{"formula": "GdLiSe2", "sg": "#166", "case": "(11-20) slab, 4.1 Å thick film", "xc": "PBEsol", "CBM depth below vacuum [eV]": 3.73}
{"formula": "K2NiF4-type RuBa2O4", "sg": "#139", "case": "(001) slab, 20.0 Å thick film", "xc": "LDA", "remark": "doubtful: it includes the strain energy of another functional's geometry", "specific surface energy [J m⁻²]": 0.58}
{"formula": "BiSbTe3", "sg": "#10", "case": "two-dimensional (2D) nanosheet, 2L", "xc": "PBE+D3(BJ)", "average electron effective mass [mₑ]": 0.09}
{"formula": "HfTi3O8", "sg": "I-42m", "xc": "PBEsol", "density ρ [g/cm3]": 6.216, "mean NN distance [Å]": 1.897, "a [Å]": 4.834, "lattice parameter c [Å]": 10.29, "Hf–neighbour distance averaged over the 4 closest atoms [Å]": 2.060, "Ti–neighbour distance averaged over the 4 closest atoms [Å]": 1.893}
{"formula": "Cd3ZnS4", "sg": "P-43m", "case": "neutral Cd vacancy, 32-atom cell", "xc": "PBEsol", "average outward displacement of the defect's nearest neighbors [Å]": -0.135, "largest displacement magnitude among host-lattice atoms [Å]": 0.156}
{"formula": "InAgTe2", "sg": "#115", "xc": "PBEsol", "C44 [GPa]": 19.57, "Hill-averaged Poisson ratio": 0.361, "v_L (polycrystal) [km s⁻¹]": 3.234, "polycrystalline transverse sound velocity [km s⁻¹]": 1.506, "θ_D from the mean sound velocity [K]": 157.4, "lab value": "InAgTe2 (I-42d): Debye temperature = 156 K (calorimetric, low-temperature heat capacity); InAgTe2 (diamond-like, I-42d): longitudinal speed of sound = 3.159 km/s (ceramic, ultrasonic resonance interference), transverse speed of sound = 1.516 km/s (ceramic, ultrasonic resonance interference)"}
{"formula": "NiPdGe2", "sg": "#31", "xc": "PBEsol", "average DOS within approximately ±0.2 eV of the Fermi level [states/eV per atom]": 0.273}
{"formula": "BiSbI6", "sg": "#146", "case": "two-dimensional (2D) nanosheet, 1L nanosheet", "xc": "PBE+D3", "theoretical band gap E_g [eV]": 2.31}